Computed values

1. WMoS2Te2 [P-6m2], +1% uniaxial strain along [0001], other dimensions held: PBE+D3(BJ) frequency of the lowest Γ-point optical mode (negative values denote imaginary frequencies) 32.78 cm^-1
2. hexagonal BiClTe [P6_3mc], (0001) plane strained biaxially by -1%: GW (G₀W₀@LDA) computed smallest direct gap 1.882 eV [observed: BiClTe (P63mc): band gap 0.77 eV (an absorption edge that doping may raise slightly, at 5 K, by infrared transmission, on thin flakes)]
3. Ga2Al2SbAs3 [P-4m2]: PBEsol direction-averaged hole mass mh (harmonic mean) 0.128 m_0, GH 37.16 GPa, Hill-averaged Young's modulus 93.63 GPa, stiffness matrix element C11 122.0 GPa, stiffness matrix element C12 24.89 GPa
4. Mg6S5Se [P3m1], +1% biaxial strain in the (10-10) plane: PBE0@PBE computed bandgap 4.31 eV
5. monoclinic Br2CuFV [P2/m]: PBEsol atomic volume 19.6 A^3/atom
6. GaAl3O6 [Cm], +2% biaxial strain in the (100) plane, other dimensions held: PBE electron band mass 0.33 m_0
7. tetragonal AgCeSb2 [P4/nmm]: PBEsol computed bandgap 0.00 eV [observed: band gap 0 eV (a metal, no gap)]
8. orthorhombic NbRu [Cmmm]: PBE+rVV10L (remark: doubtful: it includes the strain energy of another functional's geometry) energy per atom referenced to the P4/mmm structure 121.4 meV/atom
9. P [Cmce]: PBEsol+D3(BJ) N(E) within ~0.2 eV of EF 0.052 states/eV per atom
10. trigonal ordered ReS1.5Se0.5 [P3m1]: PBE N(E) within ~0.2 eV of EF 0.775 states/eV per atom, spin polarization near EF 16.97 %, maximum site-projected spin moment 0.325 Bohr magnetons
11. trigonal Lu2O2S [P-3m1]: MACE-MPA-0 (machine-learned potential) atomic volume 15.3 A^3/atom
12. tetragonal Ge3O8Zr [I-42m]: PBEsol formation enthalpy -2.07 eV atom⁻¹
13. rhombohedral AsLi2O12SbSr6 [R-3], +1.6% (11-20) biaxial strain, out-of-plane dimension fixed: PBEsol electron band mass 0.42 m_0
14. monoclinic BiSbTe4 [C2/m]: PBEsol N(E) within ~0.2 eV of EF 0.554 states/eV per atom
15. monoclinic Cs2F6NiRb [C2/m]: r2SCAN maximum site-projected spin moment 1.010 Bohr magnetons
16. CrMoO6, nanosheet: rSCAN (remark: doubtful) conduction band minimum below the vacuum level 7.69 eV
17. orthorhombic ordered ZnIn0.5Al1.5 [Fmm2]: PBEsol atomic volume 17.5 A^3/atom
18. tetragonal ordered Sn0.5Ge0.5Pb3 [P-42m], (001) plane strained biaxially by +1.5%: PET-MAD-S 1.6 (machine-learned potential) energy difference ΔE with respect to the unstrained lattice 2.198 meV/atom, average in-plane normal stress (+ tensile, − compressive) 0.606 GPa
19. w-AlN: LDA GH 123.8 GPa, Hill-averaged Young's modulus 310.5 GPa, stiffness matrix element C11 396.2 GPa, stiffness matrix element C33 369.8 GPa, stiffness matrix element C44 115.2 GPa [observed: shear modulus 130.8 GPa, Young's modulus 308 GPa (ceramic, 298 K, dense), C11 411 GPa (wurtzite, single crystal, Brillouin scattering), C33 395 GPa (hexagonal, single crystal, 298 K), C44 125 GPa (wurtzite, 298 K)]
20. orthorhombic MoSe3 [Imma]: PET-OMAD-S (machine-learned potential) atomic volume 21.9 A^3/atom
21. tetragonal F4Pb [I4/mmm], under an applied pressure of 2 GPa: PBE+D3(BJ) cell length a 4.300 Å, c 7.762 Å, density 6.551 g/cm3, ⟨dNN⟩ 2.049 Å, d_max from F to its first coordination shell 2.150 Å, volumetric change -6.881 % [observed: F4Pb (I4/mmm) at ambient pressure: density 6.7 g/cm³; F4Pb (SnF4 type, I4/mmm) at ambient pressure: a = 4.247, c = 8.03 Å]
22. Ba2TiPbO6 [P4/mmm]: MACE-MPA-0+D3(BJ) (machine-learned potential) K0 139 GPa
23. trigonal C2NbSi [P3m1], uniaxial strain ∥ [1-100]: +0.75%: PBEsol cell length a 3.213 Å, c 10.92 Å, density 4.958 g/cm3, ⟨dNN⟩ 1.963 Å, shortest Nb–neighbor distance in the first coordination shell 2.015 Å, d_max from Nb to its first coordination shell 2.169 Å
24. cubic GeHfO6Sr2 [Fm-3m]: r2SCAN+D3(BJ)-ATM formation enthalpy -3.13 eV atom⁻¹
25. trigonal MoN2V [P3m1], (0001) plane strained biaxially by -0.5%: PBEsol N(E) within ~0.2 eV of EF 0.399 states/eV per atom, energy difference ΔE with respect to the unstrained lattice 1.105 meV/atom, average in-plane normal stress (+ tensile, − compressive) -3.720 GPa
26. Pb7S4Se3 [R-3m], +1.5% uniaxial strain along [0001]: PET-OMat-S (machine-learned potential) energy difference ΔE with respect to the unstrained lattice 0.800 meV/atom, σ (uniaxial, tension positive) 0.620 GPa
27. MgNiZn [Imma], at 12 GPa: PBEsol computed bandgap 0.00 eV
28. Ta2NbCN2 [Ima2]: PBE N(E) within ~0.4 eV of EF 0.234 states/eV per atom, energy relative to the Amm2 ordering -5.907 meV/atom
29. trigonal Pt2Se6Zr [P-3m1], (0001) plane strained biaxially by -1.2%: vdW-DF N(E) within ~0.2 eV of EF 0.129 states/eV per atom
30. trigonal HfSSe [P-3m1]: LDA atomic volume 22.0 A^3/atom
31. zinc-blende GaAs [F-43m]: rev-vdW-DF2 atomic volume 23.3 A^3/atom [observed: volume 22.59 Å³/atom (diffraction)]
32. chalcopyrite AgAlTe2, (001) plane strained biaxially by +0.75%: SCAN electron band mass 0.12 m_0